Relaxed structures from a DFT study of Fe on Be's site in BeO (P63mc)

They can include metastable forms and reference structures, such as a clean host or a free molecule. Learned potentials proposed many of the starting structures, and made any amorphous part.

A periodic cell (Be51FeO52, charge +3, net moment 3 μB), relaxed in HSE06 with forces of up to 0.10 eV/Å left:
104
Lattice="6.7271 6.991 0 -2.6908 9.3213 0 4.0363 2.3303 8.741" pbc="T T T"
Be 0.004 6.198 0.015
Be 2.689 6.231 0.013
Be 1.328 8.54 0.012
Be 2.698 10.886 0.004
Be 1.362 13.194 0.012
Be 4.025 13.209 0.004
Be 1.467 3.959 0.061
Be 5.35 6.085 0.059
Be -1.312 8.407 0.06
Be 3.884 8.59 0.059
Be 0.151 10.901 0.052
Be 5.266 10.958 0.062
O 6.732 8.529 1.498
O 4.04 13.212 1.647
O 1.353 3.886 1.656
O 4.036 3.882 1.694
O 0.001 6.211 1.653
O 2.685 6.221 1.652
O 5.374 6.207 1.656
O -1.341 8.53 1.656
O 1.336 8.547 1.655
O 4.012 8.55 1.664
O 0.019 10.874 1.659
O 2.698 10.875 1.65
O 5.37 10.884 1.659
Be 2.672 3.088 2.18
Be 1.341 5.462 2.203
Be 4.014 5.464 2.168
Be 5.299 7.735 2.195
Be 0.017 7.753 2.213
Be 2.66 7.772 2.208
Be -1.266 10.047 2.2
Be 1.37 10.085 2.206
Be 4.025 10.102 2.218
Be 6.717 10.19 2.199
Be 2.731 12.407 2.159
Be 5.385 12.45 2.209
Be 4.043 14.748 2.21
O 2.691 3.109 3.842
O 1.342 5.44 3.833
O 4.035 5.439 3.838
O 0.003 7.77 3.844
O 2.689 7.764 3.841
O 5.384 7.769 3.803
O 8.069 7.774 3.81
O 1.347 10.098 3.841
O 4.031 10.098 3.842
O 6.727 10.092 3.804
O 2.694 12.431 3.839
O 5.383 12.43 3.839
O 4.036 14.758 3.836
Be 4.042 3.883 3.932
Be 1.328 3.902 4.354
Be 2.668 6.224 4.361
Be 5.402 6.219 4.354
Be 1.343 8.542 4.376
Be 4.028 8.548 4.369
Be 6.724 8.545 4.356
Be 0.007 10.858 4.357
Be 2.688 10.859 4.363
Be 5.37 10.879 4.367
Be 4.057 13.213 4.361
Be 6.722 13.214 4.374
Be 5.387 15.529 4.364
O 2.686 6.215 6.016
O 5.385 6.211 6.011
O 4.037 8.537 6.018
O 6.727 8.547 6.009
O 9.406 8.545 6.016
O 1.342 8.554 6.03
O 2.691 10.873 6.02
O 5.376 10.877 6.015
O 8.055 10.88 6.004
O 4.05 13.212 6.015
O 6.734 13.212 6.025
O 5.38 15.538 6.018
O 4.038 3.869 6.526
Be 4.032 5.551 6.48
Be 2.682 7.789 6.542
Be 5.386 7.782 6.533
Be 8.053 7.751 6.54
Be 9.293 10.045 6.493
Be 1.342 10.094 6.542
Be 4.049 10.08 6.54
Be 6.695 10.097 6.541
Be 2.817 12.366 6.504
Be 5.413 12.425 6.545
Be 8.059 12.438 6.543
Be 4.055 14.763 6.54
Be 6.728 14.762 6.551
O 6.736 5.431 8.222
O 4.031 5.609 8.216
O 2.682 7.781 8.209
O 5.379 7.761 8.199
O 8.054 7.755 8.214
O 9.209 10.043 8.219
O 4.039 10.074 8.205
O 6.686 10.091 8.204
O 2.894 12.361 8.221
O 5.424 12.425 8.209
O 8.077 12.427 8.214
O 6.728 14.768 8.222
O 8.067 17.12 8.216
Fe 4.035 3.843 8.441

A periodic cell (Be51FeO52, charge -4), relaxed in HSE06 with forces of up to 0.30 eV/Å left:
104
Lattice="6.7271 6.991 0 -2.6908 9.3213 0 4.0363 2.3303 8.741" pbc="T T T"
Be 4.192 8.59 0.03
Fe 0.02 1.816 0.137
Be 1.187 3.523 0.099
Be 5.513 10.422 0.127
Be -0.567 11.091 0.175
O 4.035 3.87 1.663
O 0 6.231 1.662
O 2.698 6.241 1.665
O 5.353 6.19 1.663
O -1.326 8.518 1.66
O 4.013 8.547 1.709
O 1.342 8.552 1.657
O -0.002 10.872 1.737
O 2.691 10.879 1.663
O 5.319 10.954 1.749
O 4.023 13.231 1.661
O 1.399 3.973 1.756
Be 6.729 9.952 1.764
O 6.716 8.357 2.04
Be 2.659 3.118 2.217
Be 4.019 5.426 2.169
Be 1.338 5.458 2.186
Be 5.349 7.743 2.243
Be 0.007 7.763 2.171
Be 2.684 7.787 2.176
Be 1.342 10.108 2.155
Be 4.056 10.114 2.209
Be 2.696 12.427 2.17
Be 5.383 12.444 2.187
Be 4.035 14.774 2.169
Be -1.34 10.061 2.257
O 4.027 5.43 3.822
O 1.329 5.459 3.839
O 0.005 7.769 3.841
O 2.672 7.785 3.829
O 1.359 10.096 3.835
O 2.7 12.425 3.826
O 4.048 14.763 3.819
O 2.694 3.098 3.863
O 5.321 7.746 3.906
O 8.119 7.73 3.926
O 4.034 10.095 3.863
O 5.384 12.451 3.858
O 6.726 10.102 3.98
Be 2.658 6.232 4.334
Be 1.313 3.88 4.372
Be 4.032 3.872 4.36
Be 5.393 6.218 4.359
Be 4.023 8.543 4.404
Be 1.342 8.55 4.378
Be 6.723 8.562 4.36
Be 0.013 10.864 4.392
Be 2.7 10.863 4.37
Be 5.411 10.866 4.384
Be 4.048 13.209 4.375
Be 6.726 13.208 4.385
Be 5.393 15.527 4.402
O 5.444 6.221 5.942
O 2.641 6.253 5.916
O 4.047 3.878 5.966
O 4.037 8.545 6.026
O 6.747 8.539 6.045
O 9.433 8.529 6.014
O 1.334 8.552 6.012
O 2.689 10.847 5.989
O 5.372 10.879 6.042
O 8.085 10.903 6.021
O 4.05 13.212 5.994
O 6.727 13.219 6.015
O 5.397 15.521 6.034
Be 4.036 5.499 6.401
Be 2.692 3.109 6.567
Be 2.702 7.767 6.611
Be 5.394 7.758 6.611
Be 8.074 7.764 6.575
Be 1.35 10.098 6.57
Be 4.046 10.095 6.586
Be 6.746 10.108 6.586
Be 2.715 12.415 6.553
Be 5.385 12.427 6.62
Be 8.089 12.448 6.562
Be 4.034 14.749 6.578
Be 6.735 14.754 6.577
O 4.004 5.838 7.834
O 9.275 9.956 8.111
O 2.856 12.252 8.074
O 6.759 5.456 8.176
O 8.068 7.726 8.215
O 2.672 7.935 8.177
O 5.409 7.884 8.195
O 4.071 10.095 8.214
O 6.753 10.11 8.225
O 5.516 12.384 8.181
O 8.078 12.453 8.178
O 6.737 14.766 8.213
O 8.055 17.1 8.206
Be 4.047 8.534 8.706
Be 9.409 8.547 8.732
Be 6.717 8.563 8.724
Be 2.715 10.87 8.722
Be 5.415 10.906 8.708
Be 6.743 13.186 8.72
Be 5.357 15.508 8.735
Be 8.094 15.545 8.731

A periodic cell (Be51FeO52, charge +3, net moment 3 μB), relaxed in DD-RSH-CAM with forces of up to 0.20 eV/Å left:
104
Lattice="6.7271 6.991 0 -2.6908 9.3213 0 4.0363 2.3303 8.741" pbc="T T T"
Be 5.343 6.126 0.017
Be -0.026 6.214 0.019
Be 2.709 6.235 0.01
Be -1.303 8.443 0.025
Be 1.335 8.53 0.008
Be 3.93 8.558 0.023
Be 0.124 10.853 0.023
Be 1.379 13.184 0.007
Be 4.02 13.229 0
Be 1.57 3.981 0.106
Be 5.241 11.008 0.057
O 2.681 6.216 1.636
O 5.376 6.227 1.642
O -1.347 8.547 1.65
O 1.34 8.544 1.649
O 4.033 8.539 1.649
O -0.001 10.86 1.649
O 2.702 10.865 1.642
O 4.041 13.214 1.644
O 1.351 3.875 1.657
O 4.034 3.877 1.716
O 0 6.21 1.652
O 5.381 10.881 1.652
O 6.728 8.56 1.789
Be 4.025 5.484 2.147
Be 2.747 12.395 2.144
Be 2.661 3.06 2.177
Be 1.336 5.465 2.205
Be 0.008 7.762 2.2
Be 2.669 7.778 2.194
Be 1.363 10.082 2.195
Be 4.031 10.09 2.204
Be 5.386 12.449 2.205
Be 4.041 14.758 2.194
Be 5.325 7.75 2.257
Be -1.292 10.055 2.264
Be 6.712 10.16 2.27
O 2.69 3.103 3.829
Be 4.042 3.878 3.803
O 1.341 5.439 3.829
O 4.031 5.436 3.823
O -0.001 7.766 3.837
O 2.683 7.77 3.828
O 1.348 10.098 3.834
O 4.036 10.093 3.834
O 2.697 12.426 3.818
O 5.379 12.432 3.836
O 4.038 14.759 3.829
O 5.372 7.761 3.857
O 8.082 7.759 3.863
O 6.723 10.111 3.862
Be 2.661 6.234 4.339
Be 5.403 6.212 4.346
Be 1.33 3.903 4.367
Be 1.336 8.544 4.367
Be 4.021 8.545 4.373
Be 6.728 8.545 4.382
Be 0.01 10.854 4.372
Be 2.691 10.856 4.355
Be 5.366 10.884 4.382
Be 4.052 13.214 4.354
Be 6.721 13.213 4.369
Be 5.39 15.522 4.379
O 2.673 6.236 5.989
O 5.393 6.212 5.998
O 4.031 8.537 6.022
O 6.719 8.54 6.035
O 9.4 8.536 6.018
O 1.332 8.56 6.022
O 2.692 10.863 6.008
O 5.371 10.874 6.026
O 8.051 10.88 6.008
O 4.056 13.205 6.01
O 6.738 13.208 6.022
O 5.375 15.524 6.03
O 4.028 3.899 6.331
Be 4.024 5.617 6.428
Be 8.05 7.736 6.545
Be 2.664 7.806 6.533
Be 5.378 7.777 6.511
Be 9.248 10.013 6.524
Be 1.338 10.097 6.545
Be 4.046 10.074 6.545
Be 6.691 10.095 6.541
Be 2.868 12.328 6.532
Be 5.421 12.421 6.544
Be 8.061 12.438 6.536
Be 4.055 14.749 6.539
Be 6.728 14.758 6.55
O 4.011 5.685 8.126
O 6.741 5.417 8.232
O 5.338 7.717 8.192
O 8.045 7.734 8.223
O 2.659 7.805 8.201
O 9.265 10.039 8.156
O 4.046 10.063 8.204
O 6.693 10.078 8.202
O 2.862 12.348 8.16
O 5.429 12.414 8.203
O 8.094 12.425 8.208
O 6.731 14.761 8.221
O 8.064 17.116 8.21
Fe 4.055 3.882 8.731
Be 6.732 13.205 8.74

A periodic cell (Be51FeO52, charge +1, net moment 5 μB), relaxed in DD-RSH-CAM with forces of up to 0.16 eV/Å left:
104
Lattice="6.7271 6.991 0 -2.6908 9.3213 0 4.0363 2.3303 8.741" pbc="T T T"
Be 1.39 3.959 0.004
Be 5.326 6.137 0.005
Be 2.687 6.221 0
Be -1.303 8.466 0.003
Be 3.946 8.547 0.003
Be 0.093 10.867 0.005
Be 2.707 10.881 0.002
Be 5.341 10.96 0.003
Be 1.34 13.188 0.002
Be 4.022 13.217 0.002
O 0 6.215 1.647
O -1.345 8.547 1.647
O 1.343 8.544 1.647
O 4.036 8.543 1.647
O 5.386 10.88 1.647
O 1.343 3.884 1.651
O 4.031 3.878 1.654
O 2.691 6.215 1.652
O 5.372 6.215 1.651
O 0 10.869 1.651
O 2.697 10.877 1.652
O 4.031 13.211 1.652
O 6.726 8.544 1.801
Be 2.694 3.106 2.194
Be 1.344 5.449 2.188
Be 4.023 5.427 2.193
Be 5.335 7.744 2.248
Be 0.008 7.762 2.191
Be 2.68 7.766 2.189
Be -1.303 10.07 2.249
Be 1.358 10.091 2.188
Be 4.036 10.101 2.189
Be 6.725 10.15 2.248
Be 2.689 12.429 2.19
Be 5.381 12.443 2.189
Be 4.034 14.757 2.189
O 2.69 3.106 3.848
O 1.344 5.44 3.829
O 4.035 5.431 3.848
O -0.001 7.766 3.834
O 2.688 7.771 3.832
O 1.346 10.096 3.829
O 4.04 10.096 3.831
O 2.687 12.429 3.846
O 5.382 12.43 3.831
O 4.037 14.762 3.829
O 5.369 7.762 3.857
O 8.082 7.758 3.858
O 6.725 10.112 3.857
Be 1.34 3.896 4.369
Be 4.035 3.882 4.367
Be 2.681 6.223 4.356
Be 5.388 6.212 4.369
Be 1.341 8.544 4.366
Be 4.027 8.546 4.378
Be 6.726 8.546 4.379
Be 0.006 10.864 4.369
Be 2.692 10.864 4.354
Be 5.373 10.883 4.378
Be 4.045 13.21 4.354
Be 6.727 13.207 4.366
Be 5.384 15.525 4.379
O 2.681 6.23 6.002
O 5.394 6.222 6.007
O 4.034 8.542 6.021
O 6.729 8.549 6.022
O 9.412 8.531 6.008
O 1.339 8.55 6.017
O 2.693 10.859 6.001
O 5.374 10.878 6.021
O 8.059 10.883 6.008
O 4.053 13.206 6.001
O 6.733 13.207 6.017
O 5.379 15.526 6.023
O 4.035 3.884 6.087
Be 2.63 3.073 6.486
Be 4.035 5.507 6.484
Be 2.681 7.786 6.547
Be 5.387 7.78 6.548
Be 8.061 7.751 6.548
Be 1.342 10.095 6.542
Be 4.041 10.087 6.548
Be 6.711 10.1 6.548
Be 2.751 12.393 6.48
Be 5.399 12.428 6.547
Be 8.072 12.436 6.541
Be 4.04 14.754 6.544
Be 6.727 14.758 6.552
O 4.036 5.636 8.145
O 9.245 9.999 8.147
O 2.863 12.328 8.143
O 6.715 5.42 8.209
O 8.047 7.731 8.205
O 2.67 7.807 8.204
O 5.396 7.792 8.204
O 4.05 10.073 8.202
O 6.697 10.098 8.203
O 5.425 12.426 8.205
O 8.091 12.428 8.207
O 6.726 14.759 8.209
O 8.063 17.107 8.208
Fe 4.036 3.882 8.686
Be 4.042 8.544 8.739
Be 5.376 10.868 8.739

A periodic cell (Be51FeO52, net moment 4 μB), relaxed in DD-RSH-CAM:
104
Lattice="6.7271 6.991 0 -2.6908 9.3213 0 4.0363 2.3303 8.741" pbc="T T T"
Be 2.716 10.876 -0.001
Be 1.331 13.179 0
O -0.001 6.214 1.647
O -1.345 8.549 1.647
O 1.342 8.544 1.647
O 4.038 8.543 1.647
O 1.343 3.886 1.654
O 4.031 3.877 1.654
O 2.693 6.217 1.651
O 5.372 6.217 1.653
O -0.002 10.867 1.651
O 2.698 10.876 1.652
O 5.386 10.883 1.651
O 4.029 13.212 1.652
O 6.725 8.553 1.885
Be 2.688 3.103 2.187
Be 1.346 5.443 2.183
Be 4.03 5.431 2.19
Be 0 7.767 2.183
Be 2.688 7.769 2.182
Be 5.366 7.765 2.244
Be -1.336 10.092 2.244
Be 1.35 10.095 2.181
Be 4.043 10.098 2.18
Be 2.687 12.43 2.188
Be 5.38 12.437 2.183
Be 4.033 14.766 2.179
Be 6.726 10.12 2.253
O 2.689 3.106 3.846
O 1.345 5.443 3.827
O 4.033 5.43 3.846
O 0 7.765 3.833
O 2.688 7.772 3.829
O 1.348 10.094 3.825
O 4.042 10.096 3.83
O 2.688 12.429 3.843
O 5.382 12.432 3.829
O 4.037 14.763 3.827
O 5.359 7.758 3.874
O 8.089 7.752 3.874
O 6.724 10.125 3.877
Be 1.341 3.897 4.375
Be 4.034 3.88 4.386
Be 2.683 6.222 4.358
Be 5.384 6.211 4.373
Be 1.342 8.544 4.364
Be 4.028 8.544 4.38
Be 6.726 8.546 4.37
Be 0.006 10.864 4.372
Be 2.692 10.864 4.355
Be 5.375 10.884 4.381
Be 4.043 13.211 4.356
Be 6.728 13.207 4.365
Be 5.384 15.526 4.379
O 2.679 6.233 5.996
O 5.398 6.223 6.006
O 1.337 8.548 6.014
O 4.033 8.541 6.023
O 6.73 8.55 6.02
O 9.413 8.523 6.002
O 2.692 10.85 5.991
O 5.371 10.879 6.024
O 8.056 10.887 6.005
O 4.057 13.208 5.993
O 6.733 13.207 6.015
O 5.38 15.523 6.024
O 4.036 3.883 6.082
Be 4.036 5.508 6.524
Be 1.341 10.098 6.544
Be 9.355 10.06 6.525
Be 2.754 12.388 6.516
Be 8.078 12.434 6.545
Be 4.036 14.75 6.547
Be 2.679 7.784 6.551
Be 5.39 7.778 6.552
Be 8.063 7.752 6.551
Be 4.037 10.087 6.553
Be 6.714 10.101 6.552
Be 5.397 12.43 6.551
Be 6.726 14.757 6.553
O 4.036 5.71 8.131
O 9.192 9.956 8.121
O 2.917 12.286 8.114
O 6.712 5.414 8.204
O 8.04 7.712 8.206
O 2.659 7.821 8.204
O 5.405 7.803 8.205
O 4.055 10.059 8.203
O 6.687 10.101 8.204
O 5.44 12.427 8.204
O 8.097 12.429 8.202
O 6.727 14.757 8.207
O 8.061 17.106 8.202
Fe 4.037 3.892 8.691
Be 5.4 6.282 8.732
Be 4.043 8.543 8.734
Be 9.355 8.494 8.731
Be 6.726 8.552 8.735
Be 2.738 10.826 8.728
Be 5.376 10.869 8.734
Be 8.012 10.855 8.727
Be 4.102 13.173 8.73
Be 9.404 13.286 8.731
Be 8.057 15.558 8.74

A periodic cell (Be51FeO52, charge -1, net moment 3 μB), relaxed in DD-RSH-CAM:
104
Lattice="6.7271 6.991 0 -2.6908 9.3213 0 4.0363 2.3303 8.741" pbc="T T T"
Fe 0.003 1.554 0.004
O 0 6.211 1.647
O 1.341 8.544 1.647
O 1.344 3.887 1.655
O 4.031 3.876 1.653
O 2.693 6.218 1.651
O 5.371 6.214 1.656
O -1.344 8.544 1.651
O 4.032 8.545 1.651
O 0.003 10.868 1.655
O 2.699 10.877 1.652
O 5.384 10.882 1.652
O 4.03 13.211 1.652
O 6.725 8.545 1.983
Be 2.683 3.1 2.181
Be 1.345 5.436 2.179
Be 4.034 5.433 2.185
Be -0.003 7.767 2.178
Be 2.691 7.772 2.18
Be 5.381 7.771 2.234
Be -1.351 10.097 2.233
Be 1.347 10.097 2.178
Be 4.048 10.095 2.177
Be 6.726 10.096 2.234
Be 2.687 12.429 2.183
Be 5.381 12.43 2.179
Be 4.033 14.771 2.174
O 2.687 3.103 3.841
O 1.345 5.444 3.826
O 4.032 5.428 3.84
O 0.001 7.763 3.832
O 2.685 7.772 3.831
O 1.351 10.094 3.824
O 4.043 10.095 3.833
O 2.689 12.428 3.835
O 5.38 12.435 3.829
O 4.037 14.764 3.825
O 8.102 7.744 3.885
O 5.348 7.751 3.887
O 6.723 10.137 3.888
Be 1.34 3.896 4.378
Be 4.031 3.879 4.392
Be 2.685 6.219 4.36
Be 5.38 6.212 4.378
Be 1.342 8.545 4.363
Be 4.03 8.54 4.383
Be 6.727 8.546 4.354
Be 0.005 10.863 4.378
Be 2.693 10.866 4.358
Be 5.378 10.885 4.383
Be 4.04 13.213 4.358
Be 6.728 13.206 4.363
Be 5.386 15.529 4.381
O 2.674 6.234 5.988
O 5.403 6.22 6.002
O 1.336 8.546 6.011
O 4.031 8.541 6.026
O 9.419 8.524 6.001
O 6.731 8.552 6.021
O 2.69 10.848 5.987
O 5.366 10.882 6.026
O 8.056 10.894 6.002
O 4.059 13.212 5.987
O 6.732 13.208 6.011
O 5.383 15.521 6.024
O 4.036 3.884 6.052
Be 1.341 10.103 6.546
Be 2.74 12.398 6.545
Be 8.081 12.433 6.547
Be 4.033 14.749 6.549
Be 2.642 3.08 6.556
Be 4.036 5.494 6.553
Be 2.68 7.778 6.557
Be 5.391 7.772 6.555
Be 8.068 7.756 6.552
Be 4.032 10.09 6.561
Be 6.719 10.104 6.554
Be 5.391 12.433 6.557
Be 6.726 14.757 6.554
O 4.035 5.755 8.101
O 9.142 9.939 8.104
O 2.968 12.268 8.094
O 6.72 5.417 8.197
O 8.04 7.708 8.203
O 2.654 7.825 8.204
O 5.411 7.808 8.204
O 4.054 10.053 8.204
O 6.677 10.104 8.203
O 5.449 12.431 8.204
O 8.091 12.434 8.197
O 6.727 14.759 8.205
O 8.061 17.103 8.196
Be 5.377 6.258 8.72
Be 4.043 8.54 8.729
Be 9.364 8.524 8.721
Be 6.728 8.553 8.73
Be 2.729 10.856 8.719
Be 5.373 10.871 8.729
Be 8.035 10.85 8.718
Be 4.077 13.171 8.721
Be 6.755 13.204 8.736
Be 9.426 13.26 8.72
Be 5.363 15.512 8.735
Be 8.059 15.562 8.736

A periodic cell (Be51FeO52, charge -2, net moment 2 μB), relaxed in DD-RSH-CAM:
104
Lattice="6.7271 6.991 0 -2.6908 9.3213 0 4.0363 2.3303 8.741" pbc="T T T"
Fe 0.123 1.633 0.053
Be 1.289 3.565 0.081
Be -0.354 11.011 0.099
O -1.344 8.549 1.642
O 1.343 8.544 1.646
O 5.389 10.883 1.645
O 1.359 3.913 1.729
O 4.038 3.879 1.655
O 0 6.216 1.65
O 2.699 6.222 1.655
O 5.371 6.212 1.656
O 4.03 8.546 1.651
O 0.026 10.873 1.726
O 2.708 10.878 1.652
O 4.033 13.214 1.651
O 6.683 8.523 2.02
Be 2.689 3.107 2.214
Be 1.349 5.446 2.176
Be 4.034 5.432 2.178
Be -0.002 7.773 2.165
Be 2.688 7.775 2.167
Be 5.357 7.759 2.248
Be -1.356 10.117 2.222
Be 1.354 10.098 2.166
Be 4.053 10.096 2.167
Be 6.74 10.085 2.223
Be 2.691 12.428 2.177
Be 5.389 12.429 2.171
Be 4.037 14.775 2.169
O 4.031 5.43 3.836
O 1.341 5.454 3.833
O 0.002 7.767 3.825
O 2.684 7.776 3.823
O 1.358 10.089 3.827
O 4.048 10.093 3.825
O 2.693 12.426 3.83
O 5.383 12.433 3.823
O 4.041 14.765 3.819
O 2.696 3.109 3.863
O 5.335 7.744 3.898
O 8.101 7.75 3.892
O 6.726 10.134 3.897
Be 2.698 10.858 4.349
Be 1.341 3.901 4.383
Be 4.036 3.882 4.392
Be 2.678 6.225 4.351
Be 5.38 6.209 4.382
Be 1.344 8.545 4.359
Be 4.026 8.54 4.389
Be 6.724 8.544 4.359
Be 0.011 10.866 4.378
Be 5.382 10.883 4.384
Be 4.046 13.212 4.356
Be 6.727 13.209 4.366
Be 5.39 15.535 4.375
O 4.042 3.886 6.034
O 2.66 6.241 5.964
O 5.407 6.215 5.992
O 1.336 8.547 6.006
O 4.027 8.537 6.022
O 6.737 8.548 6.021
O 9.425 8.532 6.006
O 2.692 10.834 5.964
O 5.37 10.872 6.019
O 8.062 10.894 6.01
O 4.061 13.212 5.973
O 6.729 13.213 6.005
O 5.395 15.531 6.008
Be 4.027 5.502 6.523
Be 1.345 10.101 6.543
Be 2.746 12.387 6.518
Be 8.073 12.438 6.547
Be 4.048 14.753 6.547
Be 2.667 3.096 6.566
Be 2.681 7.778 6.555
Be 5.393 7.759 6.596
Be 8.072 7.762 6.556
Be 4.038 10.085 6.561
Be 6.721 10.099 6.563
Be 5.385 12.43 6.597
Be 6.726 14.756 6.554
O 3.96 5.783 8.036
O 2.948 12.199 8.035
O 9.215 9.982 8.126
O 6.79 5.458 8.153
O 8.064 7.73 8.202
O 2.644 7.838 8.198
O 5.407 7.832 8.193
O 4.063 10.04 8.199
O 6.707 10.096 8.203
O 5.493 12.388 8.18
O 8.089 12.44 8.191
O 6.738 14.762 8.2
O 8.06 17.095 8.191
Be 4.072 8.52 8.716
Be 6.71 8.534 8.719
Be 9.381 8.546 8.718
Be 2.739 10.83 8.701
Be 5.384 10.895 8.709
Be 8.055 10.857 8.713
Be 6.724 13.187 8.72
Be 9.399 13.275 8.703
Be 5.377 15.52 8.724
Be 8.057 15.562 8.731

A periodic cell (Be51FeO52, charge -3, net moment 1 μB), relaxed in DD-RSH-CAM with forces of up to 0.14 eV/Å left:
104
Lattice="6.7271 6.991 0 -2.6908 9.3213 0 4.0363 2.3303 8.741" pbc="T T T"
Be 1.295 3.706 0.03
Be 4.199 8.586 0.029
Fe -0.001 1.749 0.1
Be 5.426 10.519 0.09
Be -0.452 11.056 0.133
O 1.372 3.944 1.722
O 4.028 3.87 1.661
O -0.004 6.227 1.661
O 2.695 6.224 1.665
O 5.363 6.202 1.661
O -1.336 8.533 1.656
O 1.342 8.548 1.655
O 4.011 8.538 1.717
O 0.001 10.872 1.726
O 2.693 10.88 1.657
O 5.337 10.937 1.727
O 4.02 13.229 1.66
Be 6.715 10.02 1.95
O 6.725 8.434 2.068
Be 2.667 3.111 2.219
Be 4.027 5.43 2.178
Be 1.336 5.453 2.185
Be 0.004 7.769 2.169
Be 2.682 7.775 2.181
Be 1.349 10.101 2.162
Be 4.044 10.101 2.207
Be 2.691 12.427 2.177
Be 5.375 12.447 2.185
Be 4.033 14.774 2.175
Be 5.358 7.758 2.255
Be -1.337 10.075 2.273
O 4.029 5.429 3.833
O 1.334 5.452 3.835
O 0.004 7.765 3.833
O 2.673 7.776 3.836
O 1.36 10.092 3.834
O 2.693 12.428 3.836
O 5.383 12.445 3.847
O 4.045 14.764 3.829
O 2.693 3.106 3.864
O 5.327 7.745 3.909
O 8.118 7.732 3.922
O 4.037 10.094 3.859
O 6.723 10.115 3.94
Be 1.315 3.884 4.379
Be 4.032 3.88 4.385
Be 2.665 6.227 4.351
Be 5.388 6.217 4.372
Be 1.343 8.545 4.375
Be 4.021 8.538 4.404
Be 6.724 8.562 4.355
Be 0.016 10.861 4.385
Be 2.699 10.862 4.368
Be 5.404 10.87 4.388
Be 4.047 13.206 4.37
Be 6.724 13.208 4.375
Be 5.397 15.526 4.395
O 2.654 6.245 5.946
O 4.043 3.89 6.016
O 5.429 6.22 5.966
O 1.335 8.549 6.012
O 4.039 8.542 6.032
O 6.746 8.541 6.038
O 2.691 10.843 5.989
O 5.375 10.874 6.038
O 8.073 10.897 6.013
O 4.051 13.21 5.992
O 6.724 13.22 6.003
O 5.394 15.522 6.024
O 6.743 17.842 6.001
Be 2.67 3.086 6.549
Be 4.033 5.522 6.464
Be 2.727 12.399 6.543
Be 8.072 12.446 6.546
Be 2.692 7.775 6.606
Be 5.4 7.766 6.598
Be 8.075 7.761 6.565
Be 1.348 10.093 6.564
Be 4.049 10.09 6.579
Be 6.742 10.103 6.589
Be 5.389 12.424 6.607
Be 4.045 14.749 6.554
Be 6.733 14.755 6.567
O 4.019 5.858 7.934
O 9.247 9.915 8.085
O 2.868 12.243 8.076
O 6.769 5.458 8.162
O 8.062 7.71 8.211
O 5.422 7.838 8.21
O 2.667 7.917 8.183
O 4.076 10.074 8.211
O 6.737 10.102 8.222
O 5.492 12.387 8.178
O 8.048 12.46 8.156
O 6.735 14.764 8.207
O 8.06 17.097 8.206
Be 4.044 8.525 8.711
Be 9.387 8.517 8.716
Be 6.727 8.564 8.726
Be 2.734 10.846 8.712
Be 5.416 10.902 8.709
Be 6.724 13.187 8.71
Be 5.376 15.507 8.73
Be 8.089 15.546 8.728

A periodic cell (Be51FeO52, charge -4, net moment 2 μB), relaxed in DD-RSH-CAM with forces of up to 0.24 eV/Å left:
104
Lattice="6.7271 6.991 0 -2.6908 9.3213 0 4.0363 2.3303 8.741" pbc="T T T"
Be 4.13 8.547 0.012
Fe 0.021 1.612 0.062
Be 1.239 3.547 0.076
Be 5.477 10.431 0.096
Be -0.461 11.034 0.116
O -1.344 8.559 1.603
O 4.044 3.883 1.665
O 1.386 3.954 1.728
O -0.006 6.24 1.663
O 2.699 6.237 1.676
O 5.363 6.219 1.659
O 3.995 8.544 1.707
O 1.336 8.556 1.657
O 0.071 10.897 1.718
O 2.715 10.881 1.665
O 5.349 10.933 1.703
O 4.027 13.236 1.659
Be 6.732 9.956 1.757
Be -1.399 10.205 1.873
Be 2.68 3.123 2.223
Be 4.023 5.435 2.181
Be 1.335 5.454 2.183
Be -0.011 7.792 2.167
Be 2.667 7.782 2.187
Be 1.361 10.106 2.176
Be 4.064 10.108 2.208
Be 2.7 12.432 2.175
Be 5.391 12.438 2.174
Be 4.041 14.794 2.163
Be 5.297 7.753 2.291
O 6.665 8.485 2.349
O 4.022 5.416 3.833
O 1.334 5.462 3.838
O -0.007 7.771 3.831
O 2.653 7.783 3.837
O 1.369 10.092 3.833
O 2.697 12.429 3.831
O 5.38 12.451 3.841
O 4.043 14.775 3.808
O 2.697 3.107 3.867
O 5.241 7.701 3.922
O 4.044 10.093 3.853
O 8.144 7.732 3.997
Be 6.757 8.568 3.97
O 6.73 10.161 4.037
Be 2.658 6.232 4.344
Be 1.317 3.889 4.4
Be 4.027 3.877 4.384
Be 5.381 6.211 4.382
Be 1.328 8.55 4.371
Be 4.009 8.535 4.423
Be -0.004 10.853 4.391
Be 2.703 10.852 4.354
Be 5.413 10.871 4.406
Be 4.056 13.222 4.353
Be 6.723 13.212 4.368
Be 5.391 15.562 4.394
O 2.649 6.251 5.932
O 4.049 3.889 6.014
O 5.44 6.212 5.963
O 1.324 8.548 6.007
O 4.03 8.548 6.035
O 9.443 8.531 6.018
O 2.69 10.83 5.961
O 8.093 10.905 6.035
O 4.064 13.215 5.967
O 6.733 13.214 6.007
O 5.394 15.506 6.043
O 6.74 8.545 6.138
O 5.362 10.886 6.053
Be 2.672 3.082 6.545
Be 4.04 5.546 6.455
Be 8.047 7.768 6.546
Be 1.342 10.094 6.547
Be 2.748 12.388 6.484
Be 2.698 7.781 6.613
Be 5.423 7.782 6.618
Be 4.051 10.088 6.575
Be 6.739 10.075 6.57
Be 5.394 12.423 6.61
Be 8.087 12.442 6.552
Be 4.042 14.749 6.552
Be 6.728 14.752 6.569
O 4.014 5.915 7.896
O 2.932 12.203 7.983
O 9.239 9.917 8.092
O 6.748 5.439 8.17
O 8.066 7.706 8.228
O 5.412 7.878 8.218
O 2.657 7.96 8.172
O 4.087 10.076 8.205
O 6.75 10.113 8.238
O 5.522 12.386 8.18
O 8.076 12.436 8.173
O 6.733 14.759 8.212
O 8.052 17.103 8.189
Be 4.048 8.526 8.703
Be 9.378 8.505 8.712
Be 6.712 8.557 8.72
Be 2.745 10.832 8.668
Be 5.421 10.902 8.707
Be 6.748 13.186 8.722
Be 5.36 15.505 8.734
Be 8.087 15.554 8.726
